Computed values

crystal; symmetry; case; functional; remark; result; experiment
theta-aluminium oxide; -; -0.5% strain applied along the [010] axis; DFT (PBEsol); -; "lowest zone-center optical phonon frequency (negative if imaginary) 184.6 cm^-1; one-third of the trace of the high-frequency dielectric tensor 3.201; zero-frequency electronic refractive index (directional average) 1.789"; "unstrained Al2O3 (amorphous): electronic permittivity 3.2; unstrained Al2O3 (sapphire, R-3c): refractive index 1.76 (visible)"
Ba2BiInS5; Cmc21; -; HSE06 hybrid DFT; -; average volume per atom 27.6 Å³/atom; volume 27.36 Å³/atom (293 K, diffraction)
Ta-Nb-Cu-In compound TaNbCu3In3; P4mm; -; DFT (PBEsol); -; "stiffness matrix element C33 169.9 GPa; stiffness matrix element C44 44.23 GPa; ν (Hill average) 0.324; polycrystalline P-wave velocity 4.371 km s⁻¹; aggregate shear-wave velocity V_S 2.229 km s⁻¹; Debye temperature (elastic) 290.4 K"; -
BaSrLuBiO6; F-43m; -; HSE06 hybrid DFT; doubtful: the cell and its end members may not have kept one structure; energy relative to the composition-weighted average of Ba2LuBiO6 and Sr2LuBiO6 in their Fm-3m forms 2.202 meV per atom; -